First-principles data

PET-OMAD-S (machine-learned potential) predicts that rock-salt InN has a volume of 12.6 Å³ per atom. Measurements on InN (P63mc) find a volume of 15.39 Å³/atom (diffraction).
SevenNet-l3i5 (machine-learned potential) predicts that orthorhombic SnPbCs₂IBr₅ (No. 47) has a volume of 43.7 Å³ per atom.
r²SCAN predicts that AlRu (R-3m) has a volume of 13.3 Å³ per atom. When AlRu (Pm-3m) is measured, the volume is 13.39 Å³/atom (diffraction).
GGA-PBEsol predicts that Au2Cu (P-3m1) has a volume of 15.6 Å³ per atom.
GGA-PBEsol gives hexagonal Mn₂Hf (No. 194) a volume of 13.5 Å³ per atom. Experimentally, it has a volume of 14.79 Å³/atom (diffraction).
PET-OMat-S+D3(BJ) (machine-learned potential) predicts that 4H-CdI₂ (No. 186) has a volume of 35.7 Å³ per atom. As measured, CdI2 (P3m1) has a volume of 35.47 Å³/atom (diffraction).
GGA-PBEsol predicts that orthorhombic TiCrAgS₄ (No. 74) has a volume of 18.4 Å³ per atom.
rev-vdW-DF2 predicts that monoclinic SnGeSe₂ (No. 11) has a volume of 25.6 Å³ per atom.
GGA-PBEsol gives hexagonal NiCsCl₃ (No. 194) a volume of 25.5 Å³ per atom. Experiment gives it a volume of 25.93 Å³/atom (100 K, diffraction).
MACE-MPA-0+D3(BJ) (machine-learned potential) predicts that 3C-SiC has a volume of 10.3 Å³ per atom. As measured, SiC (F-43m) has a volume of 10.35 Å³/atom (diffraction).
revPBE+D3(BJ) predicts that trigonal Te (No. 152) has a volume of 32.0 Å³ per atom. Measurements on it find a volume of 33.94 Å³/atom (diffraction).
Stillinger-Weber (force field) gives cubic Hg₄TeS₃ (No. 215) a volume of 27.1 Å³ per atom.